With PBE+D3(BJ), we obtain for β-zirconium nitride iodide ((0001) plane strained biaxially by -1%) a lattice constant a of 3.670 angstrom, a unit cell dimension c of 31.38 angstrom, a ρ of 6.319 g/cm3, an average distance from each atom to its closest neighbor of 2.459 angstrom, a minimum first-shell coordination distance d_min of N of 2.158 angstrom and a maximum distance from N to its first-shell neighbors of 2.167 angstrom. When unstrained ZrNI (FeOCl type, Pmmn) is measured, the density is 5.31 g/cm³ (X-ray density, X-ray powder diffraction). When unstrained ZrNI (R-3m) is measured, a = 3.718, c = 31.381 Å (single crystal, single-crystal X-ray diffraction).
With GGA-PBE, we obtain for ZnNi₂O₄ spinel ((111) plane strained biaxially by +2.4%) a lattice constant a of 8.359 angstrom, a ρ of 5.620 g/cm3, an average distance from each atom to its closest neighbor of 1.971 angstrom, a minimum first-shell coordination distance d_min of O of 1.964 angstrom, a maximum distance from O to its first-shell neighbors of 2.022 angstrom and a (111) out-of-plane strain of -2.050 %.
With GGA-PBEsol, we obtain for a sheet of WMoSe4 (+2.25% uniaxial strain along a shortest lattice vector) a lattice constant a of 3.342 angstrom, a lattice constant b of 5.639 angstrom, an average distance from each atom to its closest neighbor of 2.513 angstrom, a distance between the outermost atomic planes of 3.313 angstrom, a minimum first-shell coordination distance d_min of W of 2.511 angstrom and a maximum distance from W to its first-shell neighbors of 2.532 angstrom.
Calculations on CdI2-type nickel dioxide ((0001) plane strained biaxially by -0.75%) with PBE+D3(BJ) yield a lattice constant a of 2.797 angstrom, a ρ of 5.027 g/cm3, an average distance from each atom to its closest neighbor of 1.875 angstrom, a minimum first-shell coordination distance d_min of O of 1.875 angstrom, a maximum distance from O to its first-shell neighbors of 1.875 angstrom and a (0001) out-of-plane strain of 0.625 %.
Calculations on Sn4SiGe5 (Imm2) with r²SCAN yield a lattice constant a of 4.246 angstrom, a lattice constant b of 4.251 angstrom, a unit cell dimension c of 30.20 angstrom, a ρ of 5.276 g/cm3, an average distance from each atom to its closest neighbor of 2.568 angstrom and a minimum first-shell coordination distance d_min of Sn of 2.603 angstrom.
Calculations on Ti₃Pt₂CuAl₆ (Imm2, no. 44) ((010) plane strained biaxially by +1%) with LDA yield a lattice constant a of 3.880 angstrom, a lattice constant b of 3.868 angstrom, a unit cell dimension c of 23.50 angstrom, a ρ of 7.148 g/cm3, an average distance from each atom to its closest neighbor of 2.664 angstrom and a minimum first-shell coordination distance d_min of Pt of 2.594 angstrom.
With GGA-PBE, we obtain for a 2D slab of Sb₄Ga₂Se₆Te₃ a lattice constant a of 4.088 angstrom, a lattice constant b of 20.10 angstrom, an average distance from each atom to its closest neighbor of 2.618 angstrom, a distance between the outermost atomic planes of 8.941 angstrom, a minimum first-shell coordination distance d_min of Se of 2.407 angstrom and a maximum distance from Se to its first-shell neighbors of 3.060 angstrom.
Calculations on TaTi₂VSi₄ (Pmmm, no. 47) with GGA-PBE yield a lattice constant a of 3.526 angstrom, a lattice constant b of 4.428 angstrom, a unit cell dimension c of 7.472 angstrom, a ρ of 6.263 g/cm3, an average distance from each atom to its closest neighbor of 2.549 angstrom and a minimum first-shell coordination distance d_min of Si of 2.524 angstrom.